manganese sulfide (MnS₂) (Pa-3, no. 205), neutral S vacancy (V_S), in the manganese-rich limit, using a cell of 24 atoms / SCAN (remark: doubtful: it includes the strain energy of another functional's geometry) / defect formation energy: 2.72 eV
SnSi₂Ge₃ (P3m1, no. 156), P dopant on a Ge site (P_Ge) (next to 3 Si and 1 Sn), 16.7% P doping / r²SCAN (remark: doubtful: the average over energy may be far from the value at the Fermi level itself, and can even change the other way) / D(E) averaged from about 0.4 eV below to about 0.4 eV above EF: 0.144 states/eV per atom
ordered Al₀.₇₅Ga₀.₂₅N (Pm-3m, no. 221) / PBE+D3(BJ) / calculated band gap Eg: 1.77 eV; vs lab value: Al0.75Ga0.25N (alloy, wurtzite, P63mc): band gap 5.25 eV (film, 300 K, deep-UV photoluminescence)
C11b AlCr₂ (I4/mmm, no. 139) / LDA (remark: doubtful: it includes the strain energy of another functional's geometry) / formation enthalpy: -0.10 eV atom⁻¹; vs lab value: formation enthalpy -32.7 kJ/mol, or -0.113 eV/atom (C11)
(001)-oriented rutile MgF₂ surface, 13.7 Å thick film / HSE06+D3(BJ) / calculated band gap Eg: 8.07 eV; vs lab value: bulk MgF2 (P42/mnm): band gap 12.4 eV (reflectance)
(100)-oriented ordered Zr₀.₅Hf₀.₅O₂ surface (I-4m2, no. 119), 8.1 Å thick film / GGA-PBE / electron affinity (EA): 2.79 eV
In₃PSb₂ (P3m1, no. 156) / r²SCAN+D3(BJ) / formation enthalpy: -0.21 eV atom⁻¹
indium vanadium carbide (InVC₂) (R3m, no. 160) / PET-OMat-S (machine-learned potential) (remark: without LO-TO splitting) / highest-frequency Γ mode without LO–TO splitting: 812 cm^-1
GaIn₃Te₂Se₂ (Cm, no. 8), freestanding sheet, 1-layer-thick film / PBE+D3(BJ) / mean nearest-neighbor separation: 2.655 Å / geometric thickness (center to center of the outermost atoms): 5.715 Å / unit cell dimension a: 4.107 Å / unit-cell parameter b: 7.095 Å
lithium gallium telluride (LiGaTe₂) (R3m, no. 160), (11-20)-oriented surface, 6.6 Å thick film / GGA-PBE / E_vac − E_VBM: 5.42 eV
ordered GaSe₀.₅S₀.₅ (P3m1, no. 156), freestanding sheet, number of layers: 4 / PBE+D3 (remark: doubtful) / CBM effective mass: 0.42 m0
nickel carbide (Ni₃C) (R-3c, no. 167) / GGA-PBEsol / unit cell dimension a: 4.530 Å / unit-cell parameter c: 12.80 Å / ρ: 8.236 g/cm3 / mean nearest-neighbor separation: 1.861 Å / avg. distance from Ni to its 2 NNs: 1.861 Å; vs lab value: a = 4.553, c = 12.92 Å; Ni3C (trigonal, R-3c): density 7.957 g/cm³
ordered CdS₀.₈Se₀.₂ (Imm2, no. 44) / r²SCAN / calculated band gap Eg: 1.33 eV
orthorhombic CoP / MACE-MPA-0 (machine-learned potential) / formation enthalpy: -0.60 eV atom⁻¹; vs lab value: formation enthalpy -125.6 kJ/mol (298 K, relative to white phosphorus)
Ba2MnFeO6 (P4/mmm) / GGA-PBEsol / elastic modulus C13: 109.6 GPa / elastic modulus C33: 255.1 GPa / elastic modulus C44: 123.7 GPa / highest spin moment of any atom: 2.695 μ_B
Ca2AgSi (Amm2) / GGA-PBE / lowest zone-centre optic mode frequency (negative when imaginary): 112.6 cm^-1